TM predicts that ordered AlP0.5As0.5 [Pmc21] (under 6 GPa pressure) has a theoretical direct gap Eg,dir of 1.774 eV. HSE06 gives Cd3Hg2ZnS6 [P3m1] a theoretical direct gap Eg,dir of 1.280 eV. HISS+SOC gives Pb2SeTe [R-3m] (+3% biaxial strain in the (0001) plane, other dimensions held) a theoretical direct gap Eg,dir of 0.367 eV, a strain energy of 18.00 meV per atom and a mean in-plane normal stress in the tension-positive convention of 2.869 GPa. Measurements on unstrained PbSe0.5Te0.5 (alloy, Fm-3m) find a band gap of 0.3 eV (300 K, optical gap). HISS gives stannite Cu2HgSnSe4 [I-42m] (+1% uniaxial strain along [110]) a theoretical direct gap Eg,dir of 0.785 eV, a strain energy of 0.614 meV per atom and an axial stress under uniaxial loading (tensile positive) of 0.769 GPa. As measured, unstrained Cu2HgSnSe4 (stannite, I-42m) has a band gap of 0.17 eV (300 K, direct).